DFT results

compound, space group, experimental value, functional, result
indium tantalum oxide InTaO3, R-3, -, HSE06 hybrid DFT, calculated minimum direct energy gap 2.22 eV
(HF)3(NF3), P1, -, r2SCAN+rVV10, crystallographic density Dx 2.04 g cm⁻³; cohesive energy Ec 2.92 eV per atom
CsAlBr4, Pnma, -, r2SCAN+rVV10, net magnetic moment μ 0.0 μ_B/atom
vanadium oxide V2O5, Pna21, V2O5 (Pmmn): static permittivity 13.84, r2SCAN meta-GGA, static dielectric constant κ 31
3R-CuAlO2, -, "highest zone-centre phonon 767.2 cm⁻¹ (rhombohedral delafossite, Raman spectroscopy)", r2SCAN meta-GGA, pressure coefficient of the highest zone-center phonon frequency 4.65 cm⁻¹ per GPa; −∂ln ω/∂ln V of the highest-frequency phonon at Γ 1.09; dω/dP of the highest Raman-active mode 4.65 cm⁻¹ per GPa; smallest zone-centre mode Grüneisen parameter γi (ω > 50 cm⁻¹) -0.45; bulk modulus from hydrostatic compression 181 GPa; highest Γ-point phonon frequency without LO–TO splitting 773 1/cm
GeH2, Cmcm, -, r2SCAN+rVV10, crystallographic density Dx 3.08 g cm⁻³; energy above the convex hull of competing phases 113 meV atom⁻¹; cohesive energy Ec 2.80 eV per atom
RbCaBi intermetallic, P4/nmm, -, DD-RSH-CAM with spin-orbit coupling, calculated excess of the smallest direct bandgap over the fundamental bandgap at the DD-RSH-CAM level 0.06 eV
lead bismuth niobium oxide PbBi2Nb2O9, I4/mmm, -, r2SCAN meta-GGA, net magnetic moment μ 0.0 μ_B/atom